Sr2CdAs2 in Cmc21 | r2SCAN+rVV10 | enthalpy of formation -1.2 eV/atom
YIn2Sn in P4/mmm, (221) surface | r2SCAN | E_surf 0.7 J/m^2
Y2CrSbO7 in Imma | r2SCAN (remark: the magnetic order is undecided) | magnetic moment per atom 0.3 μB per atom; vs measured: Y2CrSbO7 (pyrochlore, Cr/Sb disordered, Fd-3m): saturation moment per atom = 0.2355 μB (powder, in a saturating field, SQUID magnetometry)
Hf4CN in I41md, interstitial copper atom | r2SCAN | E_bind (single Cu interstitial) -2.31 eV | ΔV_rel(Cu_i) 9.5 Å³ | ΔM_tot of the cell on adding one Cu atom 0.00 Bohr magnetons
Ac3CoO6 in Cmc21 | r2SCAN | modulus of rigidity (G) 38 GPa | elastic modulus (E) 102 GPa
Al15TiW8O48 in P312 | HSE06 | calculated bandgap energy 1.1 eV
AgMgGaTe3 in Cc | r2SCAN+rVV10 | modulus of rigidity (G) 15 GPa | elastic modulus (E) 40 GPa
Ca5Pt2Sb in I4/mcm | r2SCAN | enthalpy of formation -1.0 eV/atom
BeTe in F-43m | r2SCAN | crystal density 4.99 g cm⁻³ | E_compound − E_competing phases -465 meV/atom | E_coh per atom 3.50 eV/atom; vs measured: density = 5.09 g/cm³ (zincblende, calculated density), cohesive energy = 661 kJ/mol (heats of formation)
NaCl-type YBi | r2SCAN | enthalpy of formation -1.1 eV/atom; vs measured: formation enthalpy = -44 kcal/mol (NaCl type)
La2Si3O9 in P63/m | PBE0 | calculated bandgap energy 7.0 eV
Pd2Se in Pnma, (111) surface | r2SCAN | workfunction 5.1 eV